First-principles data

GGA-PBEsol run on Mg2Sn5GeO8 in Pm finished: directionally averaged hole effective mass (harmonic mean) = 6.830 m0
AM05 run on tetragonal HfVSi in P4/nmm, #129, Al replacing Si, 1 out of 8 finished: N(E) within ~0.4 eV of EF = 0.523 states/eV per atom
GGA-PBEsol run on muriate of potash (KCl), (001) film, thickness ≈ 12 Å finished: electron affinity (EA) = 1.2 eV
GGA-PBEsol run on hexagonal titanium monoaluminide (TiAl) in P-6m2, #187, neutral Al monovacancy, 36-atom simulation cell, Al-rich chemical potentials finished: E_form = 2.5 eV
GGA-PBE run on tetragonal CsZr2As2 in I4/mmm, #139, (100) face, slab thickness = 6.8 Å (remark: doubtful: it includes the strain energy of another functional's geometry) finished: surface formation energy = 0.9 J/m^2
GGA-PBEsol run on orthorhombic TiW2 in Fmmm, #69, (001) face, slab thickness = 20.0 Å finished: calculated Eg = 0.0 eV
PBE+D3(BJ) run on In3GaSe4 in Pm, sheet, 2 layers finished: cleavage energy = 0.3 J/m^2
WC run on Y2ScAlO6 in P-6m2, (11-20) surface, 7.0 Å film finished: electron affinity (EA) = 1.8 eV
GGA-PBEsol run on rhombohedral Bi in R-3m, (0001) surface, 15.5 Å film finished: surface formation energy = 0.3 J/m^2; vs measured: Bi (phase not stated): mean surface energy 0.5 J/m² (513 K)
GGA-PBEsol run on orthorhombic trisodium antimonide (Na3Sb) in Immm, #71 finished: V/N = 26 A^3/atom; vs measured: Na3Sb (P63/mmc): volume 29.48 Å³/atom (diffraction)
GGA-PBEsol run on C54 TiSi2 in Fddd, Mo substituting for Ti, 1 in 12 finished: a-axis length = 4.751 Å, unit-cell edge length b = 8.165 Å, unit cell dimension c = 8.492 Å, average distance from the impurity site to the 10 nearest atoms = 2.658 Å, relative change in volume per atom = -0.466 %
HSE06@PBE run on InY2AlN4 in P3m1, (11-20) surface, 3.6 Å film finished: calculated direct gap Eg,dir = 2.408 eV
GGA-PBEsol run on FePd in R-3m, (10-10) surface, 5.4 Å film finished: surface formation energy = 2.0 J/m^2
GGA-PBEsol run on CrB4 in Immm, (110) surface, 4.9 Å film finished: N(E) within ~0.2 eV of EF = 0.505 states/eV per atom
SevenNet-l3i5 (machine-learned potential) run on K4Pb2P2BrCl in Immm (remark: doubtful: it relaxed to a cell whose proportions differ from the given one's by over 8%) finished: G_Hill = 8.88 GPa, polycrystalline Young's modulus (Hill) = 23.58 GPa, Γ-point frequency of the computational cell's topmost phonon branch = 234.2 cm-1, E_mix (ref. K2PbPCl and K2PbPBr, both Cmmm) = -1.816 meV/atom, VRH Poisson's ratio = 0.327, longitudinal wave speed cL in a polycrystal = 3.151 km/s
PET-OMat-S (machine-learned potential) run on LaMnSi2 in Cmcm, (001) surface, 6.0 Å film finished: surface formation energy = 1.3 J/m^2